We ran SevenNet-0 (machine-learned potential) on Ti3CoPd2Ge3 [Amm2] and found that its mean atomic volume is 15 A^3/atom. When Na2LiOs2O6 [R-3] is calculated with PBE, the formation energy is -1.3 eV/atom. When AuAsO2 [R-3m] is calculated with PBE (remark: doubtful: it includes the strain energy of another functional's geometry), the formation energy is -0.4 eV/atom. In experiments on unstrained TiO2 (anatase, I41/amd), the smallest direct gap is 3.98 eV (experiment quoted from earlier work). When anatase titanium dioxide ((100) in-plane biaxial strain of +3%) is calculated with GW (G0W0 from PBEsol), the computed min. direct gap is 4.000 eV. We ran revPBE on Sr2Zn3As2O2 [I4/mmm] and found that its computed band gap is 0.7 eV. We ran PBE on Bi2MnFeO6 [P4/mmm] (P = 4 GPa) and found that its magnetic moment per atom is 0.6 μ_B/atom. We ran GW (G0W0 from LDA) on portlandite CaH2O2 ((0001) in-plane biaxial strain of -1.5%) and found that its computed min. direct gap is 7.081 eV. We ran PBEsol on PtPd2NiSi4 [Pm] and found that its mean Pt-site bond distance (CN = 10) is 2.616 angstrom. Experimentally, unstrained Mo0.5W0.5S2 (alloy, P63/mmc) has a band gap of 1.4 eV (photoluminescence at ambient conditions). We ran GW (G0W0 from LDA) on ordered Mo0.5W0.5S2 [P-6m2] ((0001) biaxial strain, ε∥ = +1%, ε⊥ = 0) and found that its computed band gap is 1.2 eV. We ran PBE on In2YAlN4 [Cm] and found that its effective mass of electrons is 0.14 m₀. Measurements on LaZn (Pm-3m) find a volume of 26.37 Å³/atom (diffraction). We ran PBEsol on LaZn [Pm-3m] and found that its mean atomic volume is 25 A^3/atom. We ran revTPSS on W3GeSi5 [Cm] (+3% uniaxial strain along [010]) (remark: doubtful) and found that its electronic density of states near the Fermi level (within about 0.2 eV) is 0.097 states/eV per atom. We ran rVV10 on TaSn2S6 [P-3m1] and found that its mean atomic volume is 22 A^3/atom. We ran PW91 on FePtPdNi [Pmmm] and found that its magnetic moment per atom is 1.2 μ_B/atom. Measurements on Ga2AlN3 (alloy, P63mc) find a band gap of 4.09 eV (film, photoluminescence peak). We ran GLLB-SC on Ga2AlN3 [P3m1] and found that its computed band gap is 3.6 eV. We ran PBE+D3(BJ) on CaMgCl4 [C2/m] (C2/m configuration, 50% heteroatomic pairs) and found that its density is 2.296 g/cm³, its avg. NN distance rNN is 2.575 angstrom, its a-axis lattice constant is 13.32 angstrom, its length of lattice vector b is 7.694 angstrom, its cell length c is 11.64 angstrom and its conventional unit-cell parameter β is 90.11 °. When GeSi2N4 [Pm] (uniaxial strain ∥ [001]: +1.6%) is calculated with PBEsol, the largest Ge–ligand distance in the first coordination shell is 1.845 angstrom and the average transverse strain is -0.472 %. When Cs2AuPCl6 [P4/mmm] is calculated with PBEsol, the mean atomic volume is 27 A^3/atom. We ran MACE-MPA-0 (machine-learned potential) on Pb2FeN2 [I4/mmm] (remark: not the ground state) and found that its mean atomic volume is 17 A^3/atom. We ran PBE0@PBE on ordered In0.25Al0.75P [Pm] and found that its computed min. direct gap is 3.151 eV. We ran PBEsol on Ta2Al3C4 [P6_3/mmc] (P = 7.5 GPa) and found that its mean atomic volume is 11 A^3/atom. When TaHfC2 [P-3m1] is calculated with PBEsol, the formation energy is -0.4 eV/atom. We ran PBEsol on Ir3Co7 [P3m1] ((0001) in-plane biaxial strain of +0.5%) and found that its ε⊥ (normal to the (0001) plane) is -0.315 %. In the lab, PbTiO3 (Pm-3m) shows a = 3.96 Å (cubic perovskite). In the lab, PbTiO3 (P4mm) shows a density of 7.72 g/cm³ (ceramic). We ran PBEsol on cubic PbTiO3 [Pm-3m] and found that its density is 8.345 g/cm³, its avg. NN distance rNN is 2.123 angstrom, its a-axis lattice constant is 3.921 angstrom and its min. NN distance for Pb is 2.773 angstrom. When ordered AlP0.5As0.5 [Cm] is calculated with PET-OMAD-S (machine-learned potential), the lowest zone-centre optic mode frequency (negative when imaginary) is 71.04 cm⁻¹. When ordered Ge0.5Si0.5C [R3m] is calculated with optB88-vdW (remark: doubtful: it includes the strain energy of another functional's geometry), the formation energy is 0.0 eV/atom. When AlIn3NSb3 [R3m] ((0001) in-plane biaxial strain of -1.2%) is calculated with PBEsol, the mean atomic volume is 27 A^3/atom. When Zr2Fe [I4/mcm] (sheared by +3.38% between the [001] and [110] axes) is calculated with LDA, the electronic density of states near the Fermi level (within about 0.2 eV) is 1.006 states/eV per atom, the total energy per atom referenced to zero strain is 1.718 meV atom⁻¹ and the shear stress is 0.902 GPa. When KNaFeF4 [Amm2] is calculated with PBE0, the magnetic moment per atom is 0.0 μ_B/atom. We ran PBEsol on ScGaZnO4 [R3m] and found that its mean atomic volume is 11 A^3/atom. When Ta5NbN6 [Cm] ((010) in-plane biaxial strain of +1%) is calculated with PBE, the mean atomic volume is 12 A^3/atom. Experiment gives HGaO2 (α, Pnma) an optical gap of 5.27 eV (direct allowed transition, sol-gel dip-coated film on quartz, UV-VIS absorption). When β-HGaO2 ((001) in-plane biaxial strain of +1%) is calculated with WC, the computed band gap is 3.1 eV.